DFT results

Nb3Hf5 (space group Pm, no. 6)
functional: WC
calculated band gap: 0.00 eV

RbK3V2O6 (space group P63/mcm)
functional: r²SCAN
largest spin moment on one atom: 1.120 μB

Cd2ReDy4Li (space group R-3m, no. 166)
functional: GGA-PBEsol
net moment: 2.43 μB per atom

rutile VO2 (space group P42/mnm, no. 136), at 6 GPa
functional: GGA-PBEsol
lattice constant a: 4.509 Å
lattice constant c: 2.792 Å
density: 4.851 g/cm³
mean distance to the nearest neighbour: 1.899 Å
mean distance from the V site to its 6 nearest neighbours: 1.900 Å
lab value: VO2 (VO2 (R), rutile, P42/mnm) at ambient pressure: a = 4.53, c = 2.869 Å (polycrystal); VO2 (tetragonal, P42/mnm) at ambient pressure: density = 4.65 g/cm³ (theoretical density)

ordered Cd0.5Hg0.5Br2 (space group P-4m2, no. 115)
functional: PBE+D3(BJ)
volume: 33.1 Å³ per atom

TiGeSiO6 (space group P2, no. 3), -3% biaxial strain in the (001) plane, other dimensions held
functional: GGA-PBEsol
remark: doubtful
hole mass (harmonic mean over directions): 2.537 m_e

Mn3K2Cs2O5 (space group P-1, no. 2)
functional: PBE+U
largest spin moment on one atom: 4.530 μB

Zr2PbSrO6 (space group P4/mmm, no. 123)
functional: SevenNet-l3i5 (machine-learned potential)
volume: 14.9 Å³ per atom

ordered Cd0.25Zn0.75O (space group P1, no. 1), P1 order with 42% unlike pairs
functional: GGA-PBE
calculated band gap: 0.35 eV
lab value: Cd0.25Zn0.75O (alloy, P63mc): band gap = 2.46 eV (film, near-band-edge luminescence)

MnCr2SbO6 (space group R3, no. 146)
functional: PBE+U
volume: 11.6 Å³ per atom

Cu2NiFe2 (space group Immm, no. 71)
functional: SevenNet-0 (machine-learned potential)
remark: without LO-TO splitting
top optical phonon: 222 cm⁻¹

ordered Hf0.5Zr1.5Au3In3 (space group I-42m, no. 121), -1.6% biaxial strain in the (001) plane
functional: GGA-PBE
strain normal to the (001) plane: 1.927 %

ScLiCl4, ultrathin sheet
functional: GGA-PBEsol
ionization potential: 7.88 eV

Ni4MnCoFe2 (space group Pmmm, no. 47)
functional: optB88-vdW
density of states within about 0.2 eV of the Fermi level: 0.908 states/eV per atom
spin polarisation near the Fermi level: -38.74 %
largest spin moment on one atom: 3.093 μB

Al2ScN3 (space group P-3m1, no. 164)
functional: HSE
calculated smallest direct gap: 3.808 eV

Ge2SiN4 (space group P21/m, no. 11), +2% biaxial strain in the (001) plane
functional: LDA
volume: 11.8 Å³ per atom